Simulation summary

ThAs2 (space group P4/nmm); DFT (PBEsol); mean atomic volume 23 Å^3/atom; vs measured: volume = 23.86 Å³/atom (diffraction)
cubic lead titanate (space group #221); DFT (PBE); hole effective mass (harmonic mean over directions) 0.448 m₀